DFT results

HfZrO4 (P-4m2), +1.2% shear strain between [001] and [110] / GW (G₀W₀@PBE) / theoretical smallest direct gap 6.018 eV
ClGaS₂Zn (P2/m) / PBE0@PBE / theoretical smallest direct gap 2.526 eV
NaCl-type FK / GW (G₀W₀@PBE) / theoretical smallest direct gap 10.30 eV; vs observed: band gap 11.0 eV (rock-salt, approximate)
MgSnN2 (R3m), +3% biaxial strain in the (11-20) plane / HSEsol / theoretical smallest direct gap 0.359 eV; vs observed: unstrained MgSnN2 (alloy, Fm-3m): band gap 2.3 eV
O₅TaV (P2/m), at 20 GPa / HSE / theoretical smallest direct gap 2.342 eV
SnGeSi2O8 (Pmmm), +1.5% uniaxial strain along [010] / HSE06+D3(BJ) / theoretical smallest direct gap 4.161 eV
MgO₆Sr₂W (Fm3̄m) / PBE0@PBE / theoretical smallest direct gap 5.418 eV; vs observed: MgO6Sr2W (I4/m): optical gap 3.6 eV (onset of absorption, approximate)
GeO₄Zn₃ (Cm), at 3 GPa / rev-vdW-DF2 / theoretical smallest direct gap 0.631 eV